At the GGA-PBEsol level, Au₂O₃ (Fdd2) (external pressure of 6 GPa) shows a volume per atom of 12 A^3/atom. As measured, Au2O3 (Fdd2) at ambient pressure has a volume of 12.95 Å³/atom (diffraction). According to GGA-PBE, Hg₃S₂Se (P-3m1) (cell parameters taken from Pb₃S₂Se) (remark: without LO-TO splitting) has a highest Γ-point phonon frequency of 107 cm^-1. According to GGA-PBE, HfNb6N7 (R-3m) (remark: doubtful: it includes the strain energy of another functional's geometry) has a formation energy of -1.3 eV/atom. According to Stillinger-Weber (force field), Hg₅S₂Se₂Te (I-4m2) has a volume per atom of 28 A^3/atom. At the SevenNet-l3i5 (machine-learned potential) level, 2H-AlN (ε_biax = -1.6% in the (0001) plane) shows a ΔE vs. the undeformed cell of 7.814 meV per atom and an avg. in-plane stress (+ = tension) of -7.576 GPa. At the PBE+U level, Eu2Pd5Sn4 (Cmce) shows an a of 10.69 Å, a cell length b of 15.39 Å and a cell parameter along the c axis of 6.284 Å. According to LAK, cubic double perovskite Sr₂AlSbO₆ (+1.5% strain applied along the [110] axis) has a hole eff. mass (directional harmonic avg.) of 0.997 m_e, a ΔE vs. the undeformed cell of 2.265 meV per atom and an axial stress under uniaxial loading (tensile positive) of 4.315 GPa. According to LAK, Ti₂Ta₂VN₅ (I4mm) has a D(E) averaged from about 0.2 eV below to about 0.2 eV above EF of 0.466 states/eV per atom. According to GGA-PBEsol, InGaSTe (Pmn2₁) has an a of 4.076 Å, a cell length b of 10.64 Å, a cell parameter along the c axis of 4.619 Å, a density of 5.703 g/cm³, an average nearest-neighbour interatomic distance of 2.590 Å and a minimum first-shell distance around Te of 2.666 Å. According to GGA-PBEsol, rock-salt PbTe (ε_biax = -2% in the (001) plane) has a density of 8.643 g/cm³, an average nearest-neighbour interatomic distance of 3.157 Å, a minimum first-shell distance around Te of 3.157 Å, a maximum distance from Te to its first-shell neighbors of 3.226 Å and a strain along the (001) plane normal of 0.137 %. Experimentally, unstrained PbTe (altaite, Fm-3m) has a density of 8.15 g/cm³ (298 K). At the r²SCAN level, Pt₃PdGe₂Si₂ (Pm) (-1.6% strain applied along the [100] axis) shows a D(E) averaged from about 0.2 eV below to about 0.2 eV above EF of 0.235 states/eV per atom, a ΔE vs. the undeformed cell of 2.162 meV per atom and an axial stress under uniaxial loading (tensile positive) of -2.850 GPa. At the PW91 level, YBi₂ (Cmce) (remark: doubtful: it includes the strain energy of another functional's geometry) shows a formation energy of -0.6 eV/atom.